Formula, Symmetry, System, lab value, Method, Remark, Result
W5Mo4, I4/mmm, (100) in-plane biaxial strain of -3%, -, r2SCAN+D3(BJ)-ATM+SOC, -, DOS near EF (about ±0.2 eV) 0.462 states/eV per atom
Cd5S2Te3, I-4m2, -, -, PBEsol, -, cell volume per atom 30.0 Å^3/atom
ScGeSbTe4, R3m, -, -, HSE06, doubtful: it includes the strain energy of another functional's geometry, ΔHf -0.56 eV/atom
AlIn3NP2As, Pm, -, -, PBEsol, -, ΔHf -0.14 eV/atom
CaMgAu2Sn, I-4m2, -, -, TPSS, -, DOS near EF (about ±0.2 eV) 0.528 states/eV per atom
Sc3CoAu2, P4/mmm, -, -, TASK, -, magnetization M 0.07 μB/atom
AlHI, Immm, -, -, PBEsol, -, lowest ω_opt(Γ) (< 0 if imaginary) -194.8 1/cm
Hf4PtAg, P4/mmm, -, -, MACE-MPA-0 (machine-learned potential), -, K0 140 GPa
Nb4Cr, I4/m, -, -, PBEsol, -, K0 192 GPa
HfTaNbCu, F-43m, -, -, r2SCAN, -, ΔHf 0.11 eV/atom
2H-tin disulfide, P-3m1, "-4.5% biaxial strain in (0001), no Poisson relaxation", "unstrained SnS2 (P-3m1): band gap = 2.28 eV (single crystal, XPS and inverse photoemission)", r2SCAN+D3(BJ), -, computed energy gap 1.67 eV
HgAlTlSnBr4, Cm, -, -, r2SCAN, -, a-axis length 13.49 Å; b lattice parameter 4.399 Å; c lattice constant 9.663 Å; crystal density 5.567 g cm⁻³; average distance from each atom to its closest neighbor 2.892 Å; cell angle beta (conventional cell) 115.2 deg